First-principles data

| crystal | space group | case | lab value | theory | remark | result |
|---|---|---|---|---|---|---|
| Cr3MnSi4 | R3 | +0.8% biaxial strain in the (0001) plane | - | PBE | doubtful | maximum spin magnetic moment on a single atom 1.102 Bohr magnetons |
| WCoCu | P3112 | - | - | PBE | - | calculated E_gap 0.0 eV |
| HfNF | F-43m | - | - | PBEsol | - | calculated E_gap 3.9 eV |
| PtCu3As2 | P-4m2 | - | - | SCAN | - | calculated E_gap 0.0 eV |
| Pb2SnS2Te | Imm2 | - | - | PBEsol | doubtful: the gap is so narrow that the bands may be crossed or inverted | calculated minimum direct band gap 0.042 eV |
| rock-salt sodium fluoride | - | - | band gap = 11.5 eV (approximate value) | PBEsol | - | calculated E_gap 6.2 eV |
| Ta2WMoSe8 | Pmm2 | - | - | PBE+D3(BJ) | - | unit-cell parameter a 3.352 Å; b-axis length 12.63 Å; c lattice constant 5.814 Å; density 8.594 g/cm³; mean nearest-neighbour distance 2.554 Å; minimum first-shell coordination distance d_min of Ta 2.573 Å |
| arsenic telluride (As2Te3) | C2/m | -0.8% uniaxial strain along [100] | unstrained As2Te3 (C2/m): volume = 28.25 Å³/atom (diffraction) | PBEsol+D3 | - | average volume per atom 27 Å³/atom |